DFT results

Formula & Space group & Case & experiment & Method & Remark & Effective mass of electrons [m0] \\
\hline
tetragonal Li1 Rb1 S1 & P4/nmm, #129 & - & - & r2SCAN & - & 0.35 \\
rhombohedral cadmium cyanamide & R3̄m, #166 & - & - & BLYP & doubtful & 0.80 \\
GeSiC2 & P-6m2 & -3% uniaxial strain along [1-100], other dimensions held & - & LDA & - & 0.38 \\
cubic gallium(III) phosphide & - & at 1.5 GPa & GaP (F-43m): electron mass 0.25 m_e (n-type, cyclotron mass, B along [100], pulsed-field cyclotron resonance) & r2SCAN & - & 0.32 \\
ScAlN2 & P3m1 & -4.5% biaxial strain in the (0001) plane & - & LAK & - & 0.93 \\
delafossite CuRhO2 & R-3m & - & - & PBEsol & - & 0.53 \\
cadmium thiogallate (CdGa₂S₄) & - & at 3 GPa & CdGa2S4 (I-4) at ambient pressure: electron mass 0.21 m_e (single crystal, along c, 10 K, analysis of measured exciton spectra) & PBEsol & - & 0.22 \\
rhombohedral sodium indate & R3̄m, #166 & -2.25% uniaxial strain along [0001] & - & PBE+D3(BJ) & - & 0.28 \\
trigonal Al1 Ga1 N2 & P3m1, #156 & - & - & GLLB-SC & - & 0.25 \\
zinc-blende aluminum arsenide & F4̄3m, #216 & -2.4% biaxial strain in the (110) plane, other dimensions held & unstrained AlAs (zincblende, F-43m): electron mass 0.35 m_e (300 K) & PBEsol & doubtful: the result may have an error that comes from the set-up or the analysis & 0.31 \\
wurtzite boron nitride & - & +1.5% shear strain between [11-20] and [0001] & - & revPBE & - & 0.43 \\
hexagonal Na1 Nb1 S2 & P6₃/mmc, #194 & - & - & r2SCAN & - & 0.56 \\
cubic boron arsenide & F4̄3m, #216 & -2.4% biaxial strain in the (111) plane & - & PBEsol & - & 0.31 \\
tetragonal B1 Ga1 P2 & P4̄m2, #115 & - & - & AM05 & doubtful: the gap is so narrow that the bands may be inverted & 0.25 \\
wurtzite ZnS & P63mc & +2% biaxial strain in the (0001) plane & unstrained ZnS (P63mc): electron mass 0.28 m_e (experimental value quoted from Madelung's 1992 compilation) & revPBE+D3(BJ) & - & 0.18 \\
tetragonal Al1 As2 Ga2 Sb1 & I4̄m2, #119 & - & - & r2SCAN & - & 0.07 \\
tetragonal Ga1 N2 Y1 & P4̄m2, #115 & -1% biaxial strain in the (001) plane & - & r2SCAN & - & 0.24 \\
zinc-blende indium(III) phosphide & F4̄3m, #216 & +2.4% uniaxial strain along [110] & unstrained InP (F-43m): electron mass 0.077 m_e (at Γ) & PBE+D3 & - & 0.05 \\
zinc-blende cadmium(II) sulfide & - & - & CdS (wurtzite, zincblende): electron mass 0.21 m_e (300 K) & PBE & - & 0.12 \\
rhombohedral Al1 As1 B1 N1 & R3m, #160 & - & - & PBEsol & doubtful: the gap is so narrow that the bands may be inverted & 0.34 \\
NaSbF6 & Fm-3m & at 3 GPa & - & r2SCAN & - & 0.86 \\
cubic Mg1 S2 & Pa3̄, #205 & - & - & PBEsol & - & 0.70 \\
fluorite CdF2 & Fm-3m & - & electron mass 0.4 m_e & WC & - & 0.37 \\
antifluorite Rb2Te & Fm-3m & - & - & r²SCAN+D4 & - & 0.32 \\
tetragonal magnesium germanium nitride & I4̄2d, #122 & - & - & LDA & - & 0.25 \\
trigonal Be1 Cd1 S1 Se1 & P3m1, #156 & -1.5% biaxial strain in the (0001) plane & - & GLLB-SC & - & 0.20 \\
hexagonal lanthanum oxysulfide & - & +0.8% biaxial strain in the (0001) plane & - & PBE+D3(BJ) & - & 1.02 \\
rutile germanium oxide & - & at 4 GPa & - & PBE+D3 & - & 0.23 \\
Na2HgO2 & I4/mmm & - & - & PBE+D3(BJ) & - & 0.55 \\
cubic zinc(II) oxide & F4̄3m, #216 & - & ZnO (P63mc): electron mass 0.27 m_e (mean value) & PBE+D3(BJ) & - & 0.12 \\
vacancy-ordered double perovskite cesium hexachlorostannate(IV) & Fm3̄m, #225 & +0.5% biaxial strain in the (001) plane & - & AM05 & - & 0.68 \\
cubic Br1 I3 Li4 & Pm3̄m, #221 & - & - & PBEsol & - & 0.34 \\